Simulation summary

C54 TiGe2 (Fddd), -1.5% uniaxial strain along [001] | r²SCAN | cell volume per atom: 15.7 Å³ per atom [measured: unstrained TiGe2 (Fddd): volume 15.97 Å³/atom (diffraction)]
TiSn3S3Se5 (P3m1), +1.6% uniaxial strain along [1-100], other dimensions held | r²SCAN+D3(BJ) | calculated minimum vertical band gap: 0.613 eV
Ca4SeTe3 (No. 65) | WC | calculated minimum vertical band gap: 1.370 eV
La3Y3Bi3Te2Se (No. 8), at 4 GPa | HSE06 | calculated band gap: 0.00 eV
CsCl-type RhIn (Pm-3m), -2% biaxial strain in the (001) plane | PBEsol+DMFT | largest long-lived d-shell local moment in the paramagnetic state: 0.038 μ_B | highest instantaneous on-site magnetic moment of the d electrons: 1.139 μ_B | effective mass enhancement: 1.113
LiNi4Sb (No. 216) | r²SCAN+rVV10 | cell volume per atom: 12.5 Å³ per atom
Zn8SeTe7 (No. 156), -3% (10-10) biaxial strain, out-of-plane dimension fixed | LDA | calculated minimum vertical band gap: 0.788 eV
SnPbSi2O8 (No. 10) | PBEsol (remark: doubtful) | static dielectric constant ε0: 15.7
Co2P2SeS (No. 4) | PBEsol+U | VRH shear modulus G: 125.7 GPa | VRH-averaged elastic modulus E: 298.0 GPa | maximum phonon frequency at Γ (simulation cell): 456.4 cm-1 | ΔH_mix relative to CoPS (P213) and CoPSe (P213): 14.64 meV/atom | Poisson's ratio (Hill): 0.185 | isotropic aggregate VP: 7.382 km/s
PdPtH6 (R-3), +1.6% biaxial strain in the (10-10) plane, other dimensions held | HSE06 | calculated band gap: 0.00 eV
MgSc2Pd3 (P4/mmm), +1.2% uniaxial strain along [110] | PBEsol+DMFT | largest long-lived d-shell local moment in the paramagnetic state: 0.019 μ_B | highest instantaneous on-site magnetic moment of the d electrons: 0.736 μ_B | effective mass enhancement: 1.005
Sc5FeSe6 (P-31m), on the lattice of Sc5FeTe6 | r²SCAN (remark: doubtful: the cells may be in different spin or electronic states, so their differences needn't come from the stated change) | DOS within ~0.4 eV of EF: 0.744 states/eV per atom
Cu3Au2Sn (No. 12) | PET-OMAD-S (machine-learned potential) | VRH shear modulus G: 23.17 GPa | VRH-averaged elastic modulus E: 65.14 GPa | Poisson's ratio (Hill): 0.406 | isotropic aggregate VP: 3.381 km/s | speed of sound (shear waves, polycrystal): 1.347 km/s | Debye characteristic temperature from elastic data: 183.2 K
RbCs2K2F5 (No. 12) | PET-MAD-S 1.6 (machine-learned potential) | VRH shear modulus G: 13.28 GPa | VRH-averaged elastic modulus E: 34.45 GPa | maximum phonon frequency at Γ (simulation cell): 251.2 cm-1 | ΔH_mix relative to RbK4F5 (C2/m) and RbCs4F5 (C2/m): 16.20 meV/atom | Poisson's ratio (Hill): 0.297 | isotropic aggregate VP: 3.462 km/s
Zn4Al (No. 12) | HSE06 | lowest optical phonon frequency at Γ (imaginary shown as negative): 92.18 cm-1
BeZnSi2SbP3 (No. 1) | r²SCAN | K0: 84 GPa
Ti2Pd2Zn2InAl (No. 115) | PET-OMat-S (machine-learned potential) | cell volume per atom: 16.0 Å³ per atom
rhombohedral BaBiO3 (No. 148), -1.6% [0001] uniaxial strain | r²SCAN | unit-cell parameter a: 6.223 angstrom | c: 14.72 angstrom | crystallographic density Dx: 7.957 g/cc | average nearest-neighbour interatomic distance: 2.262 angstrom | minimum first-shell distance around O: 2.123 angstrom | distance from O to its farthest first-shell neighbor: 2.295 angstrom [measured: unstrained BaBiO3 (R-3): a = 6.179, c = 15.039 Å (diffraction); unstrained BaBiO3 (orthorhombic): density 7.88 g/cm³]
ZnTiGa2 (P4/mmm) | HSE06 | cell volume per atom: 15.0 Å³ per atom
LaCuO2 (No. 12) | HSE06 | calculated band gap: 3.91 eV
Y2Co2RhGe (C2/m) | PBEsol | cell volume per atom: 15.9 Å³ per atom
Ba2ZrS2Te2 (No. 139) | r²SCAN | calculated band gap: 0.29 eV
SrGa2O4 (No. 11) | SevenNet-0 (machine-learned potential) | lowest optical phonon frequency at Γ (imaginary shown as negative): 86.70 cm-1
HfPt2SSe5 (No. 156) | r²SCAN+rVV10 | lowest optical phonon frequency at Γ (imaginary shown as negative): 21.26 cm-1
beta-HfNBr | r²SCAN+D3(BJ) (remark: without LO-TO splitting) | highest phonon wavenumber at q = 0 (without LO–TO splitting): 616 cm-1
HfGeO4 (No. 18) | HSE06 | calculated minimum vertical band gap: 4.959 eV
Mg3Cd2O5 (No. 71) | PET-OMAD-S (machine-learned potential) | cell volume per atom: 10.9 Å³ per atom
AlVO4 (No. 12) | r²SCAN+D3(BJ) (remark: doubtful) | hole effective mass mh* harmonically averaged over directions: 3.212 mₑ
Hf2Al (No. 189) | BLYP | cell volume per atom: 21.1 Å³ per atom
Fe2RuCd3 (No. 123) | HSE06 | enthalpy of formation: 0.27 eV per atom
NbNiPt (No. 15), (001)-plane biaxial strain: +4.5% | LDA | DOS within ~0.2 eV of EF: 0.736 states/eV per atom
Rb3Cr3Se5S (No. 8) | LDA (remark: doubtful: it includes the strain energy of another functional's geometry) | enthalpy of formation: -0.82 eV per atom